First-principles data

| Crystal | Symmetry | System | Functional | Remark | Result | lab value |
|---|---|---|---|---|---|---|
| In3SbP2 | I-4m2 | -1.5% biaxial strain in the (110) plane | LDA+SOC | - | softest optical mode frequency at q = 0 (negative if unstable) 39.45 1/cm | - |
| ditantalum pentoxide (Ta2O5) | Cmmm, no. 65 | Cmmm starting structure | LDA | - | softest optical mode frequency at q = 0 (negative if unstable) 23.80 1/cm; mean electronic dielectric constant ε_∞ 5.511 | Ta2O5 (phase not stated): electronic permittivity = 4.84 (refractive index squared) |
| Ba2SrTi3O9 | Cm, no. 8 | - | rigid-ion Morse (force field) | doubtful | softest optical mode frequency at q = 0 (negative if unstable) 119.7 1/cm | - |
| copper monoxide (CuO) | P42/mmc, no. 131 | at the lattice parameters of AgO | PBEsol | - | softest optical mode frequency at q = 0 (negative if unstable) 127.3 1/cm | - |
| spinel cadmium aluminum sulfide | Fd-3m, no. 227 | - | PET-OMat-S (machine-learned potential) | - | softest optical mode frequency at q = 0 (negative if unstable) 83.90 1/cm | - |
| CuPt-ordered InGaP2 | R3m, no. 160 | +2% (0001) biaxial strain, out-of-plane dimension fixed | GFN1-xTB (tight binding) | - | softest optical mode frequency at q = 0 (negative if unstable) 57.45 1/cm | - |
| Ru4Rh2CoCuAl8 | Cmmm, no. 65 | - | SevenNet-l3i5 (machine-learned potential) | - | softest optical mode frequency at q = 0 (negative if unstable) 98.58 1/cm | - |
| Rh3Si2 | P-3m1, no. 164 | under biaxial strain of -1% in the (0001) plane | MACE-MPA-0 (machine-learned potential) | - | softest optical mode frequency at q = 0 (negative if unstable) 174.7 1/cm | - |
| rock-salt titanium(IV) carbide | Fm-3m, no. 225 | under biaxial strain of +1% in the (111) plane | PBEsol | - | softest optical mode frequency at q = 0 (negative if unstable) 514.1 1/cm | - |
| beta-trisilicon tetranitride | - | under biaxial strain of -2.4% in the (0001) plane | PBEsol | - | softest optical mode frequency at q = 0 (negative if unstable) 154.2 1/cm; mean electronic dielectric constant ε_∞ 4.289 | unstrained Si3N4 (P63/m): electronic permittivity = 4 |
| rock-salt InN | Fm-3m | +1.5% biaxial strain in the (001) plane | RPBE | - | softest optical mode frequency at q = 0 (negative if unstable) 173.5 1/cm | - |
| TiYTa2O8 | C2, no. 5 | - | PBEsol | - | softest optical mode frequency at q = 0 (negative if unstable) 111.2 1/cm | - |
| WTiC2 | P-6m2, no. 187 | - | PET-OMat-S (machine-learned potential) | - | softest optical mode frequency at q = 0 (negative if unstable) 232.5 1/cm | - |
| NiCr3C4 | Pmmm | - | PET-OMat-S (machine-learned potential) | - | softest optical mode frequency at q = 0 (negative if unstable) 67.41 1/cm | - |
| In3GaSb4 | P-43m, no. 215 | - | PBEsol | doubtful | softest optical mode frequency at q = 0 (negative if unstable) 37.44 1/cm | - |
| TaNiAl | Cmmm, no. 65 | - | MACE-MPA-0 (machine-learned potential) | doubtful: it relaxed to a cell whose proportions differ from the given one's by over 8% | softest optical mode frequency at q = 0 (negative if unstable) 88.55 1/cm | - |